First-principles data

r²SCAN run on NiGaP [No. 216], on the lattice of NiAlP finished: magnetization M = 0.00 μ_B/atom
PBEsol+SOC run on Fr2MoAgI6 [No. 225] finished: magnetization M = 0.30 μ_B/atom
LDA run on PrIrPt [Imma], -3% uniaxial strain along [100] finished: magnetization M = 0.65 μ_B/atom
AM05 run on Heusler MnCo2Ge, at 10 GPa finished: magnetization M = 1.25 μ_B/atom; vs experiment: MnCo2Ge (L21 Heusler, Fm-3m) at ambient pressure: saturation moment per atom 1.246 μB (5 K, SQUID magnetometry)
LDA run on VHgBr4 [No. 12] (remark: not the ground state) finished: magnetization M = 0.48 μ_B/atom
PBEsol+SOC run on CaRhMnSi2 [No. 119] finished: magnetization M = 0.49 μ_B/atom
r²SCAN run on GdTeSe2O [No. 129], on the lattice of LaTeSe2O finished: magnetization M = 1.40 μ_B/atom
optPBE-vdW run on cuprous chromite (CuCrO2) [No. 63], +3% uniaxial strain along [100] finished: magnetization M = 0.00 μ_B/atom
PBEsol+SOC run on LiFeZrSnO6 [No. 146] (remark: not the ground state) finished: magnetization M = 0.50 μ_B/atom
r2SCAN+rVV10 run on Cu2Sb-type manganese aluminum germanide, +2% uniaxial strain along [001] finished: magnetization M = 0.79 μ_B/atom; vs experiment: unstrained MnAlGe (Cu2Sb type, P4/nmm): saturation moment per atom 0.567 μB (spontaneous moment)
HSE run on MnCoNi4 [No. 25], at 10 GPa (remark: doubtful: the cell isn't fully relaxed) finished: magnetization M = 1.52 μ_B/atom
LDA run on VTi2Se4Te2 [No. 12] finished: magnetization M = 0.12 μ_B/atom
HISS run on YFe2Zn [No. 160] (remark: doubtful: it relaxed to a cell whose proportions differ from the given one's by over 8%) finished: magnetization M = 1.26 μ_B/atom
LDA run on V6WO12 [No. 148], on the lattice of In6WO12 finished: magnetization M = 0.63 μ_B/atom
rMS-RPBEl run on B2 NiMn, +4.5% uniaxial strain along [001], other dimensions held finished: magnetization M = 2.38 μ_B/atom
HSE run on CsNdO2 [No. 166] finished: magnetization M = 0.75 μ_B/atom